{"compound": "orthorhombic Rb2AgAlSb2", "space_group": "Ibam, no. 72", "method": "HSE06", "calculated band gap Eg [eV]": 0.8}
{"compound": "trigonal Cs2Gd2SeS3", "space_group": "P3m1, no. 156", "method": "HSE06", "calculated band gap Eg [eV]": 2.7}
{"compound": "stibiotantalite (TaSbO4)", "method": "HSE06", "calculated band gap Eg [eV]": 4.2, "observed": "band gap 3.7 eV (powder, diffuse reflectance)"}
{"compound": "monoclinic InWO4", "space_group": "P21/c, no. 14", "method": "HSE06", "calculated band gap Eg [eV]": 0.7}
{"compound": "monoclinic CaSnI4", "space_group": "P2/m, no. 10", "method": "r²SCAN+rVV10", "calculated band gap Eg [eV]": 2.6}
{"compound": "monoclinic ordered AgTe0.5Se0.5", "space_group": "Cm, no. 8", "method": "HSE06", "calculated band gap Eg [eV]": 0.0}
{"compound": "rhombohedral Ni5Sb(PO4)6", "space_group": "R3, no. 146", "method": "HSE06", "calculated band gap Eg [eV]": 0.9}
{"compound": "tetragonal LaPdSn5", "space_group": "P4/mmm, no. 123", "method": "r2SCAN", "calculated band gap Eg [eV]": 0.0}